Simulation summary

* YAsS (Pnma): r²SCAN+rVV10 mean atomic volume 20.6 Å3/atom
* BiCdO2Br (I4mm, #107): r²SCAN+rVV10 mean atomic volume 18.7 Å3/atom
* GdYFe4 (R-3m, #166): r2SCAN meta-GGA mean atomic volume 16.7 Å3/atom
* SiNCl (Pca21): rev-vdW-DF2 mean atomic volume 17.6 Å3/atom
* LaPd2As2 (I4/mmm): r2SCAN meta-GGA mean atomic volume 19.6 Å3/atom
* LuSbO4 (P2/c, #13): r2SCAN meta-GGA mean atomic volume 12.4 Å3/atom
* Ba4Fe4O9 (Pmmm, #47): r²SCAN+U mean atomic volume 15.2 Å3/atom
* MnTlAs (P4/nmm, #129): GGA-PBE mean atomic volume 24.4 Å3/atom
* CeSnCl6 (P-31c, #163): r²SCAN+rVV10 mean atomic volume 29.0 Å3/atom
* La5Ge3P (P63/mcm): r2SCAN meta-GGA mean atomic volume 29.3 Å3/atom
* Bi2Ge3Te6 (R3m, #160): r²SCAN+D4 mean atomic volume 31.0 Å3/atom [measured: volume = 28.37 Å³/atom (diffraction)]
* FeCoPt2 (P4/mmm, #123): r²SCAN+rVV10 mean atomic volume 13.5 Å3/atom
* Pr2Co3Si5 (Ibam, #72): GGA-PBE mean atomic volume 15.9 Å3/atom
* Cu2CoO3 (Pmmn): r²SCAN+U mean atomic volume 10.1 Å3/atom [measured: volume = 9.98 Å³/atom (diffraction)]
* MnGeF7 (P21, #4): r²SCAN+U+rVV10 mean atomic volume 10.9 Å3/atom
* calcium scandate (CaSc2O4) (Fd-3m, #227): GGA-PBE mean atomic volume 13.6 Å3/atom [measured: CaSc2O4 (Pnma): volume = 11.80 Å³/atom (diffraction)]
* silver aluminum sulfide (AgAlS2) (R-3m, #166): r²SCAN+rVV10 mean atomic volume 17.2 Å3/atom [measured: AgAlS2 (P3m1): volume = 18.14 Å³/atom (diffraction)]
* RbLiSi2O5 (P21, #4): r2SCAN meta-GGA mean atomic volume 13.5 Å3/atom
* holmium(III) sulfide (Ho2S3) (R-3c, #167): r²SCAN+rVV10 mean atomic volume 24.6 Å3/atom
* LiIrGe (Fdd2, #43): r2SCAN meta-GGA mean atomic volume 12.9 Å3/atom
* PmRe4Si2 (Cmmm, #65): r2SCAN meta-GGA mean atomic volume 16.9 Å3/atom
* ordered Hg0.5Zn0.5F2 (I41/a, #88): r²SCAN+rVV10 mean atomic volume 12.8 Å3/atom
* EuMoN2 (R-3m, #166): GGA-PBE mean atomic volume 12.3 Å3/atom
* PaUIr2 (F-43m): r2SCAN meta-GGA mean atomic volume 18.2 Å3/atom